Ga2AlAs2Sb (P3m1, #156)
functional: DFT-LDA
elastic modulus C44: 34.99 GPa
Poisson's ratio from the Hill-averaged bulk and shear moduli: 0.256
empirical-model Hv: 5.816 GPa
longitudinal wave speed c_L in a polycrystal: 4.835 km s⁻¹
transverse acoustic velocity v_T in polycrystalline form: 2.769 km s⁻¹
Θ_D (elastic): 316.9 K

MgGe2ZnO4 (P3m1)
functional: SevenNet-0 (machine-learned potential)
remark: without LO-TO splitting
top zone-centre optical mode: 566 cm⁻¹

BiAuNiSn (P3m1, #156)
functional: PET-OMat-S (machine-learned potential)
V/N: 21.6 A^3/atom

SrPbTi2O6 (P4/mmm, #123), (001) biaxial strain, ε = +2.25%
functional: DFT (PBEsol)
remark: without LO-TO splitting
top zone-centre optical mode: 755 cm⁻¹

Fe2SbO5 (I41/amd)
functional: DFT (PBEsol)
ρ: 4.864 g/cm3
mean NN distance: 1.958 angstrom
lattice constant a: 5.728 angstrom
c-axis lattice parameter: 13.04 angstrom
mean distance between the antimony site and the 4 closest atoms: 1.894 angstrom

WMoSe2Te2 (P-6m2, #187)
functional: DFT-LDA
remark: doubtful
direction-averaged hole mass m_h (harmonic mean): 0.990 m0

Pb2TiSnO6 (P4/mmm, #123), with the lattice vectors of Ca2TiSnO6
functional: mBJ
computed energy gap: 2.39 eV

Cr3Fe3GaBi (Pm, #6), uniaxial strain ∥ [100]: -4.5%
functional: DFT (PBEsol)
remark: doubtful
lattice constant a: 5.067 angstrom
lattice parameter b: 4.156 angstrom
c-axis lattice parameter: 5.352 angstrom
ρ: 9.628 g/cm3
mean NN distance: 2.402 angstrom
minimum first-shell coordination distance d_min of Fe: 2.276 angstrom

ZrWGe2 (Pmmn)
functional: r2SCAN meta-GGA
remark: doubtful: it includes the strain energy of another functional's geometry
enthalpy of formation: -0.06 eV per atom

Ni3SeO6 (R3, #146), (10-10) biaxial strain, ε = +1%
functional: DFT (PBEsol)
remark: not the ground state
net magnetic moment μ: 0.59 Bohr magnetons per atom

MgAl2HfO6 (R32, #155)
functional: MACE-MPA-0+D3(BJ) (machine-learned potential)
remark: without LO-TO splitting
top zone-centre optical mode: 765 cm⁻¹

Y6InAlN8 (C2/m, #12)
functional: PET-MAD-S 1.6 (machine-learned potential)
remark: without LO-TO splitting
top zone-centre optical mode: 626 cm⁻¹

In2SeS (P3m1)
functional: PBE+D3(BJ)
ρ: 5.093 g/cm3
mean NN distance: 2.601 angstrom
lattice constant a: 3.965 angstrom
c-axis lattice parameter: 16.32 angstrom
mean distance between the indium site and the 4 closest atoms: 2.650 angstrom

MgHgZn2S4 (P3m1, #156)
functional: DFT (PBE)
direction-averaged hole mass m_h (harmonic mean): 0.454 m0

WTa2 (Fmmm)
functional: DFT (PBEsol)
ρ: 17.87 g/cm3
mean NN distance: 2.753 angstrom
lattice constant a: 3.223 angstrom
lattice parameter b: 4.614 angstrom
c-axis lattice parameter: 13.64 angstrom
mean distance between the tantalum site and the 8 closest atoms: 2.809 angstrom

PtNiGeSi (P21/m)
functional: DFT (PBEsol)
mean distance between the nickel site and the 10 closest atoms: 2.596 angstrom

lead monoxide (Pmn21, #31), with the lattice vectors of SnO
functional: rev-vdW-DF2
lowest ω_opt(Γ) (< 0 if imaginary): 61.63 cm⁻¹

MgSi3 (P-6m2)
functional: DFT (PBE)
electronic DOS in a window of about ±0.2 eV centered on the Fermi energy: 0.397 states/eV per atom
elastic modulus C11: 51.07 GPa
elastic modulus C12: 49.56 GPa
elastic modulus C13: 75.92 GPa
elastic modulus C33: 110.7 GPa
elastic modulus C44: 21.69 GPa

WMoN2 (Pnnm)
functional: DFT (PBE)
remark: doubtful: the cells may differ in a second way, such as a distortion that only some of them made, so their differences needn't come from the stated change
V/N: 10.1 A^3/atom

iron monosilicide (C2/m, #12)
functional: DFT (PBE)
ρ: 5.708 g/cm3
mean NN distance: 2.348 angstrom
lattice constant a: 11.21 angstrom
lattice parameter b: 3.768 angstrom
c-axis lattice parameter: 4.768 angstrom
conventional unit-cell parameter β: 104.0 °
experimental value: FeSi (P213): density = 6.1 g/cm³ (300 K)

InGa3Te2Se2 (P3m1, #156), (0001) biaxial strain, ε = -1.5%
functional: PBE+D3(BJ)
strain along the (0001) plane normal: 1.264 %

ordered Ge0.25Si0.75O2 (C2, #5), (001) biaxial strain, ε = -0.75%
functional: PET-OMat-S+D3(BJ) (machine-learned potential)
E(ε) − E(0): 0.306 meV per atom
average in-plane normal stress (+ tensile, − compressive): -0.483 GPa

ψ-Au3In2, uniaxial strain ∥ [11-20]: -0.5%
functional: DFT (PBE)
lattice constant a: 4.708 angstrom
c-axis lattice parameter: 5.762 angstrom
ρ: 12.38 g/cm3
mean NN distance: 2.833 angstrom
minimum first-shell coordination distance d_min of In: 2.811 angstrom
longest In bond length in the first coordination shell: 3.419 angstrom
experimental value: unstrained Au3In2 (P-3m1): a = 4.537, c = 5.659 Å (X-ray diffraction)

fluorite-type platinum dialuminide (Fm-3m, #225)
functional: RPBE
electronic DOS in a window of about ±0.2 eV centered on the Fermi energy: 0.404 states/eV per atom
mean Fermi speed: 9.820 10⁵ m/s